DFT-LDA predicts that indium bismuthide (P4_2/mnm) (in the unit cell of InSb) has a calculated VBM–CBM gap of 0.00 eV.
SCAN+rVV10 gives H6LuOs (R-3m) a calculated VBM–CBM gap of 0.00 eV.
HSE predicts that BiS3SeTl2Y (Pm) has a calculated VBM–CBM gap of 1.29 eV.
r²SCAN gives BaO3Ta (P4/mmm) a calculated VBM–CBM gap of 0.00 eV.
HSE06+D3(BJ) gives ordered In2Se2.5S0.5 (Cm) a calculated VBM–CBM gap of 1.07 eV.
DFT-LDA gives ZrRh (Cmcm) a calculated VBM–CBM gap of 0.00 eV. When ZrRh (phase not stated) is measured, the band gap is 0 eV (a metal, no gap).
GGA-PBEsol gives rhombohedral AlBiO3 a calculated VBM–CBM gap of 2.81 eV.
AM05 gives C6Hf2Ta3V (P3m1) a calculated VBM–CBM gap of 0.00 eV.
WC predicts that PS4Zn2 (I-42m) has a calculated VBM–CBM gap of 0.00 eV.
r2SCAN0 predicts that LiBaScAs2 (I-4m2) has a calculated VBM–CBM gap of 2.06 eV.
HSE predicts that As3BiCd4K2Na2 (I4mm) has a calculated VBM–CBM gap of 0.27 eV.
HSE predicts that cubic antiperovskite Mg3NSb (+1.6% isotropic strain within the (001) plane) has a calculated VBM–CBM gap of 1.26 eV. In experiments on Mg3NSb (Pm-3m), the smallest direct gap is 1.3 eV (film, 295 K, optical absorption onset).